First-principles data

SrZnInGa2 (space group Imm2); rSCAN; atomic volume 22.1 Å3/atom
ZnHfO3 (space group R3c), +1.5% uniaxial strain along [1-100]; r²SCAN (remark: without LO-TO splitting); ω_max(Γ) 753 cm^-1
SnGe5 (space group P3m1), at 4.5 GPa; GGA-PBEsol; D(E) averaged from about 0.2 eV below to about 0.2 eV above E_F 0.045 states/eV per atom
NaPt2Se3 (space group R-3m); HSE; C13 17.30 GPa; C33 32.36 GPa; C44 5.37 GPa; ν (Hill average) 0.314; longitudinal sound speed in the polycrystalline material 2.630 km s⁻¹; polycrystalline shear wave velocity 1.369 km s⁻¹
Cd3Au3Ag2 (space group C2/m); HSE; heat of formation -0.16 eV/atom
InTi3Ag2 (space group P4/mmm); r²SCAN; D(E) averaged from about 0.4 eV below to about 0.4 eV above E_F 0.751 states/eV per atom; spin polarization near E_F 12.27 %; maximum phonon frequency at Γ (simulation cell) 226.0 cm^-1; maximum local spin moment 0.990 μ_B
Sc3C2 (space group P-3m1), at 10 GPa; r²SCAN; lowest zone-centre optic mode frequency (negative when imaginary) 189.6 cm^-1
NbMoSSe3 (space group P3m1); DFT-LDA; D(E) averaged from about 0.2 eV below to about 0.2 eV above E_F 0.472 states/eV per atom
MgPbSn4Se6 (space group P2/m); SevenNet-l3i5 (machine-learned potential); VRH shear modulus G 21.70 GPa; E_Hill 56.76 GPa; ν (Hill average) 0.308; longitudinal sound speed in the polycrystalline material 3.608 km s⁻¹; polycrystalline shear wave velocity 1.902 km s⁻¹; Θ_D (elastic) 210.5 K
Ti3S2Se4 (space group P3m1), +1% biaxial strain in the (0001) plane, other dimensions held; DFT-LDA; D(E) averaged from about 0.2 eV below to about 0.2 eV above E_F 0.321 states/eV per atom; elastic strain energy 1.828 meV atom⁻¹; average in-plane stress (σ_xx + σ_yy)/2 (tensile > 0) 1.605 GPa
Sr2LaCu (space group P4mm); GGA-PBEsol; calculated band gap 0.00 eV
ordered CdSe0.5Te0.5 (space group Pmn21); PET-OMAD-S (machine-learned potential); atomic volume 31.0 Å3/atom
AgGaSTe (space group I212121); r²SCAN (remark: doubtful); hole effective mass (harmonic mean over directions) 0.585 m₀
CuAgAl2S2Se2 (space group P1); GW (G0W0 from r2SCAN); calculated E_g (direct) 2.313 eV
In3Al4As7 (space group R3m); r2SCAN+D3(BJ)-ATM; electron band mass 0.09 m₀
AlP (space group P42/mnm), -1.5% biaxial strain in the (100) plane; GW (G0W0 from PBE); calculated band gap 2.54 eV; vs lab value: unstrained AlP (zincblende, F-43m): band gap 2.45 eV (298 K, indirect)
Zn2Ge2P3Sb (space group C2); DFT-LDA; atomic volume 20.9 Å3/atom
TiVGeSi3 (space group C2); r²SCAN; ⟨d_NN⟩ (V site, 14-fold coordination) 2.801 Å
Rh2In3Sn (space group Fmm2); GGA-PBEsol; D(E) averaged from about 0.4 eV below to about 0.4 eV above E_F 0.460 states/eV per atom; VRH shear modulus G 41.80 GPa; E_Hill 111.4 GPa; maximum phonon frequency at Γ (simulation cell) 227.5 cm^-1; ν (Hill average) 0.333; longitudinal sound speed in the polycrystalline material 4.178 km s⁻¹
SnSe (tin monoselenide) (space group P3m1), +1.2% biaxial strain in the (0001) plane; DFT-LDA (remark: doubtful: it relaxed to a cell whose proportions differ from the given one's by over 8%; without LO-TO splitting); ω_max(Γ) 152 cm^-1
fergusonite lutetium niobate (space group C2/c), +0.8% uniaxial strain along [100]; GGA-PBEsol; elastic strain energy 0.313 meV atom⁻¹; uniaxial stress (+ tensile, − compressive) 1.056 GPa
Sc10CuAu (space group I4/mmm); PET-OMat-S (machine-learned potential); lowest zone-centre optic mode frequency (negative when imaginary) 45.77 cm^-1
Li2TlAsSe4 (space group I-42m); r2SCAN+rVV10; electron band mass 0.99 m₀
Sc2TiN3 (space group P-3m1); GGA-PBEsol (remark: doubtful: two programs disagree under PBEsol); Drude plasma energy ħω_p along the c axis 3.245 eV
LuNi2B2C (lutetium nickel borocarbide) (space group I4/mmm), +1.5% uniaxial strain along [001]; r²SCAN; atomic volume 10.5 Å3/atom
ordered Ta0.5Nb0.5Mo3 (space group P4/mmm), +2% biaxial strain in the (100) plane, other dimensions held; GGA-PBEsol (remark: without LO-TO splitting); ω_max(Γ) 243 cm^-1
KBaSrO6I (space group R3); r²SCAN; VRH shear modulus G 23.21 GPa; E_Hill 59.78 GPa; C11 76.27 GPa; C12 18.44 GPa; C13 35.87 GPa
Cd7Se2Te5 (space group C2/m); MACE-MPA-0 (machine-learned potential); heat of formation -0.35 eV/atom
AgAl (space group P42/mmc); TPSS; atomic volume 16.4 Å3/atom; vs lab value: AgAl (R-3m): volume 17.18 Å³/atom (diffraction)
ordered Cd0.2Hg0.8S0.4Se0.6 (space group Imm2); DFT-LDA; heat of formation -0.29 eV/atom
P4SeS (space group P-1); rVV10; atomic volume 23.4 Å3/atom
Ta2CoNi3 (space group R-3m); GGA-PBEsol; D(E) averaged from about 0.2 eV below to about 0.2 eV above E_F 1.229 states/eV per atom